Simulation summary

Formula, Space group, Case, Functional, Remark, Result, experiment
Ba4GeS5, I4, -, HSE06, -, calculated minimum direct band gap 3.004 eV, -
MgCd2S2Te, P3m1, "+4.5% biaxial strain in the (0001) plane, other dimensions held", LDA, -, calculated minimum direct band gap 0.199 eV, -
AgAlS2, P3m1, -, HSE06, -, calculated minimum direct band gap 2.943 eV, "AgAlS2 (I-42d): band gap = 3.13 eV (single crystal, room-temperature gap)"
CdZn3GeO6, R3m, -, PBEsol0+SOC, -, calculated minimum direct band gap 2.103 eV, -
CuInSTe, I2_12_12_1, -, revM11, -, calculated minimum direct band gap 5.136 eV, -
MgZnCd2Te4, Cm, -3% biaxial strain in the (010) plane, HSE06, -, calculated minimum direct band gap 1.902 eV, -
Ba2H3Br, P-3m1, +3% shear strain between [11-20] and [1-100], evGW@r2SCAN, -, calculated minimum direct band gap 4.859 eV, -
As2Se3, R-3m, +2.4% biaxial strain in the (0001) plane, PBEsol+D3, doubtful: the gap is so narrow that the bands may be crossed or inverted, calculated minimum direct band gap 0.258 eV, "unstrained As2Se3 (phase not stated): smallest direct gap = 2.2 eV (single crystal, optical absorption and photoconduction)"
wurtzite BAs, -, -, r2SCAN+SOC, -, calculated minimum direct band gap 2.373 eV, "BAs (zinc blende, F-43m): smallest direct gap = 4.12 eV (300 K, spectroscopic ellipsometry)"
Na2TeBr6, Fm-3m, -, PBEsol, -, calculated minimum direct band gap 2.048 eV, -
Ba2AlNbO6, Fm-3m, -, MVS, -, calculated minimum direct band gap 3.551 eV, -
tetragonal SrC2, I4/mmm, -1.5% biaxial strain in the (001) plane, HLE17, -, calculated minimum direct band gap 3.420 eV, -
ordered MgS0.5Se0.5, R-3m, -, revPBE0, -, calculated minimum direct band gap 4.531 eV, -
Rb2TeO3, P321, +0.75% biaxial strain in the (0001) plane, r2SCAN-L, -, calculated minimum direct band gap 3.756 eV, -
BaCaCO3F2, P6_3/mmc, -, HSE06, -, calculated minimum direct band gap 6.924 eV, -
SrLa2S2F4, I4/mmm, -1% biaxial strain in the (001) plane, HISS+SOC, -, calculated minimum direct band gap 2.991 eV; strain energy per atom 1.862 meV per atom; avg. in-plane stress (+ = tension) -1.680 GPa, -
cubic In2O3, -, "+3% biaxial strain in the (111) plane, other dimensions held", PBEsol, -, calculated minimum direct band gap 0.731 eV, "unstrained In2O3 (Ia-3): optical gap = 3.7 eV (roughly, the onset of strong absorption, above a weak onset, at an unstated temperature)"
HfPtS4, P-3m1, -, HSE06+D3(BJ), -, calculated minimum direct band gap 2.147 eV, -
AuBiS2, R-3m, +1.5% biaxial strain in the (0001) plane, GLLB-SC, -, calculated minimum direct band gap 2.649 eV, -
ordered Sn0.5Si0.5O2, Cmmm, -, CAM-B3LYP, -, calculated minimum direct band gap 7.391 eV, -
LiN3, I4/mcm, -, optPBE-vdW, -, calculated minimum direct band gap 3.476 eV, -
CsAcSe2, P6_3/mmc, +0.8% biaxial strain in the (11-20) plane, HSE06, -, calculated minimum direct band gap 3.480 eV, -
cristobalite-type BAsO4, -, -, RS-DDH, -, calculated minimum direct band gap 8.651 eV, -
MgTiIrIn, F-43m, -, SCAN+rVV10, -, calculated minimum direct band gap 1.255 eV, -